{"formula": "NdRh6Ge4", "sg": "#187", "xc": "BLYP", "density of states within about 0.4 eV of the Fermi energy [states/eV per atom]": 0.432}
{"formula": "Ti3C2Si", "sg": "P63/mmc", "case": "+2% biaxial strain in the (10-10) plane", "xc": "DFT-PBEsol", "density of states within about 0.4 eV of the Fermi energy [states/eV per atom]": 0.317, "total energy per atom referenced to zero strain [meV/atom]": 12.23, "average in-plane stress (σxx + σyy)/2 (tensile > 0) [GPa]": 8.034}
{"formula": "Ca2PdIrIn", "sg": "#59", "case": "Pmmn ordering, 100% unlike pairs", "xc": "DFT-PBEsol", "density of states within about 0.4 eV of the Fermi energy [states/eV per atom]": 0.460, "ΔE relative to the Pmmn ordered structure (0% unlike pairs) [meV/atom]": 16.15}
{"formula": "HfZrTaO6", "sg": "Cmmm", "xc": "DFT-PBEsol", "density of states within about 0.4 eV of the Fermi energy [states/eV per atom]": 0.504, "ΔE relative to the I4mm configuration [meV/atom]": 7.551}
{"formula": "Pb2Sn3HgTe6", "sg": "#12", "xc": "DFT-r2SCAN", "density of states within about 0.4 eV of the Fermi energy [states/eV per atom]": 0.290}
{"formula": "PtSe2", "sg": "Pa-3", "xc": "mTASK", "density of states within about 0.4 eV of the Fermi energy [states/eV per atom]": 0.558}
{"formula": "CdMnSn", "sg": "#129", "xc": "DFT (LDA)", "remark": "not the ground state", "density of states within about 0.4 eV of the Fermi energy [states/eV per atom]": 0.784, "max. atomic spin moment ms [μ_B]": 3.242}
{"formula": "Nb3Ru5Ni4", "sg": "#47", "case": "ε_biax = -3% in the (100) plane, all other strains zero", "xc": "DFT-HSE06", "density of states within about 0.4 eV of the Fermi energy [states/eV per atom]": 0.485, "total energy per atom referenced to zero strain [meV/atom]": 49.30, "average in-plane stress (σxx + σyy)/2 (tensile > 0) [GPa]": -21.44}
{"formula": "fcc cobalt", "case": "up-up-down-down magnetic structure", "xc": "DFT (LDA)", "density of states within about 0.4 eV of the Fermi energy [states/eV per atom]": 2.323, "max. atomic spin moment ms [μ_B]": 0.005, "total energy relative to the calculation initialised with parallel magnetic moments [meV per Co atom]": 153.1, "lab value": "Co (cubic close-packed (fcc), nanocrystalline, Fm-3m): ordered moment 1.8 μB (film, 21.6 nm, for Co, 300 K, SQUID magnetometry)"}
{"formula": "Nb2VN3", "sg": "#8", "xc": "DFT-PBEsol", "density of states within about 0.4 eV of the Fermi energy [states/eV per atom]": 0.297}
{"formula": "AuAlF5", "sg": "P4/n", "xc": "r2SCAN+D3(BJ)", "remark": "doubtful: differences from other cells or methods may come from unequal k-meshes, smearings or other settings", "density of states within about 0.4 eV of the Fermi energy [states/eV per atom]": 0.132}
{"formula": "Y3Co3In", "sg": "#63", "xc": "DFT-PBEsol", "density of states within about 0.4 eV of the Fermi energy [states/eV per atom]": 0.941, "degree of spin polarisation around EF [%]": -7.32, "Hill shear modulus [GPa]": 33.71, "Hill-averaged Young's modulus [GPa]": 90.32, "Poisson's ratio (Voigt–Reuss–Hill average)": 0.340, "vL (polycrystal) [km/s]": 4.479}